1. Sn2Cu3Ni3 (space group No. 6): DFT (PBEsol) volume 13.0 Å³ per atom
2. Nowotny–Juza lithium zinc phosphide: DFT (PBEsol) volume 15.2 Å³ per atom [lab value: volume 16.08 Å³/atom (diffraction)]
3. InAgLa2Sb4 (space group No. 115): DFT (PBEsol) volume 27.0 Å³ per atom
4. BCT-zinc oxide: DFT (PBEsol) volume 12.4 Å³ per atom [lab value: ZnO (P63mc): volume 11.90 Å³/atom (293 K, diffraction)]
5. lithium niobite (LiNbO2) (space group No. 156), under 6 GPa pressure: PBE+D3(BJ) volume 9.3 Å³ per atom [lab value: LiNbO2 (P63/mmc) at ambient pressure: volume 9.66 Å³/atom (diffraction)]
6. WZrHfC (space group No. 187), uniaxial [0001] strain of -2%: PET-OMat-S (machine-learned potential) volume 16.3 Å³ per atom
7. HfSSe (space group No. 156): PBE+D3(BJ) volume 22.9 Å³ per atom
8. Li2H2OSe (space group No. 6): DFT-LDA volume 11.4 Å³ per atom
9. ZnPtZr4 (space group No. 12), (001)-plane biaxial strain: +1%: DFT (PBEsol) volume 19.8 Å³ per atom
10. rocksalt indium antimonide (space group No. 225): revPBE+D3(BJ) volume 27.5 Å³ per atom [lab value: InSb (F-43m): volume 33.98 Å³/atom (diffraction)]
11. Mg3Zn2O5 (space group R-3m), -3% uniaxial strain along [0001]: DFT (PBEsol) volume 9.3 Å³ per atom
12. molybdenum phosphide (MoP) (space group No. 194), (0001)-plane biaxial strain: +3%: r2SCAN meta-GGA volume 15.0 Å³ per atom [lab value: unstrained MoP (P-6m2): volume 14.35 Å³/atom (diffraction)]